Simulation summary

YNbO4 in P-4m2, at 4 GPa
functional: DFT (PBE)
hole mass (harmonic mean over directions): 1.402 m_e

Ru2PtNi in P3m1, #156, (0001)-plane biaxial strain: -1.5%, cell clamped out of plane
functional: optB88-vdW
calculated band gap: 0.00 eV

Al2PSb in R3m, #160
functional: r2SCAN meta-GGA
calculated band gap: 0.81 eV

PbSc2TiO6 in R32, #155
functional: r2SCAN meta-GGA
hole mass (harmonic mean over directions): 4.896 m_e

Sr in Fm-3m
functional: AM05
remark: doubtful: differences from other cells or methods may come from unequal k-meshes, smearings or other settings
bulk modulus: 12 GPa
observed: bulk modulus = 11.6 GPa (298 K, isothermal)

GaAlP2 in Pmc21
functional: r2SCAN meta-GGA
mean electron mass: 0.31 electron masses

PbSi5N8 in Pm, #6
functional: HSE06@PBE
calculated band gap: 2.91 eV

GaAlS3 in Pmn2_1, #31
functional: MACE-MPA-0+D3(BJ) (machine-learned potential)
volume: 22.6 Å³ per atom

Co4B3 in C2/c, #15, [100] axis strained uniaxially by +0.5%
functional: PET-OMat-S (machine-learned potential)
volume: 8.3 Å³ per atom

spinel ZnIn2O4 in Fd-3m, +1% uniaxial strain along [110]
functional: DFT-LDA
calculated band gap: 1.15 eV

NiAs-type MoN in P6_3/mmc, #194, [1-100] axis strained uniaxially by +1.5%
functional: DFT (PBE)
volume: 10.1 Å³ per atom
observed: unstrained MoN (P63mc): volume = 10.01 Å³/atom (diffraction)

AlTaC2 in P4/mmm, #123
functional: DFT (PBEsol)
energy of formation: -0.15 eV per atom

CdSiN2 in R3m, #160
functional: r²SCAN+rVV10
volume: 12.1 Å³ per atom

Rb2FBr in P4/mbm, #127, [100] axis strained uniaxially by -0.5%
functional: r2SCAN meta-GGA
mean electron mass: 0.42 electron masses

TiMoN2 in P-6m2, #187, -2% (10-10) biaxial strain
functional: DFT (PBEsol)
density of states within about 0.2 eV of the Fermi level: 0.370 states/eV per atom
mean Fermi velocity: 2.227 10⁵ m/s
energy relative to the unstrained cell: 19.43 meV/atom
mean in-plane stress, positive in tension: -15.82 GPa

InAlS3 in R-3, #148
functional: PET-OMAD-S (machine-learned potential)
lowest optical phonon at the zone centre (negative if imaginary): 72.65 cm⁻¹